Computed values

Crystal & Symmetry & System & Theory & Remark & Result & lab value \\
\hline
hexagonal B$_2$Ta & - & - & PET-MAD-S 1.6 (machine-learned potential) & - & cell volume per atom 9.1 Å³ per atom & volume 8.90 Å³/atom (diffraction) \\
RbMgCl3 & Pm-3m & +1% biaxial strain in the (110) plane & DFT-HSE06 & - & theoretical smallest direct gap 5.914 eV; strain-induced change in total energy 1.046 meV atom⁻¹; average in-plane stress (tensile positive) 0.650 GPa & - \\
wolframite NiO$_4$W & - & (100)-plane biaxial strain: +1.5% & vdW-DF2 & not the ground state & cell volume per atom 11.7 Å³ per atom & unstrained NiO4W (P2/c): volume 10.65 Å³/atom (diffraction) \\
MgO$_2$Zn & P$\bar{3}$m1 & P = 20 GPa & DFT-r2SCAN & - & cell volume per atom 8.7 Å³ per atom & - \\
AlCuPdRh & F$\bar{4}$3m & +3% biaxial strain in (111), no Poisson relaxation & DFT-r2SCAN & - & min. optical phonon freq. at Γ (imag. as negative) 150.7 cm⁻¹ & - \\
AgCuAl2 & R3m & - & DFT-r2SCAN & - & average DOS within approximately ±0.2 eV of the Fermi level 0.341 states/eV per atom; ħω_p (directional average) 7.202 eV; intraband plasma frequency ω$_p$ (E ∥ ab) 7.316 eV; c-axis Drude plasma frequency 6.971 eV; mean ρ$_0$ × λ over crystal directions 9.887 10⁻¹⁶ Ω m²; resistivity–mean free path product in the basal plane 9.284 10⁻¹⁶ Ω m² & - \\
Si$_8$TiW$_3$ & Pmmm & - & DFT-PBEsol & without LO-TO splitting & highest-frequency Γ mode without LO–TO splitting 436 cm⁻¹ & - \\
BaO$_4$Y$_2$ & Cmcm & lattice fixed to that of BaLa$_2$O$_4$ & DFT (LDA) & - & theoretical energy band gap 3.00 eV & - \\
Al$_4$P$_2$Sb$_3$Sc & P1 & - & DFT-r2SCAN & - & cell volume per atom 26.5 Å³ per atom & - \\
MgCd3Te4 & P3m1 & +1% uniaxial strain along [1-100] & DFT-r2SCAN & - & strain-induced change in total energy 0.417 meV atom⁻¹; uniaxial stress σ (positive in tension) 0.385 GPa & - \\
F$_4$FeLi & Cmmm & - & r2SCAN+rVV10 & - & cell volume per atom 10.6 Å³ per atom & - \\
BaGe$_3$Mg$_4$ & P4/mmm & - & PET-OMAD-S (machine-learned potential) & - & heat of formation -0.42 eV/atom & - \\
CaMg$_2$S$_3$ & Immm & - & DFT-PBEsol & - & hole eff. mass (directional harmonic avg.) 0.529 m_e; G$_{VRH}$ 46.15 GPa; Hill-averaged Young's modulus 113.9 GPa; VRH Poisson's ratio 0.234; polycrystalline longitudinal elastic wave velocity v$_l$ 7.039 km/s & - \\
GeNiSn$_2$Sr & I4mm & - & PBEsol+DMFT & - & theoretical energy band gap 0.00 eV & - \\
C$_2$TiV$_3$ & P3m1 & lattice fixed to that of TiTa$_3$C$_2$ & DFT (LDA) & - & net spin moment 0.00 μB per atom & - \\
CoGeZr$_2$ & P2$_1$/m & - & DFT-HSE06 & - & cell volume per atom 17.6 Å³ per atom & - \\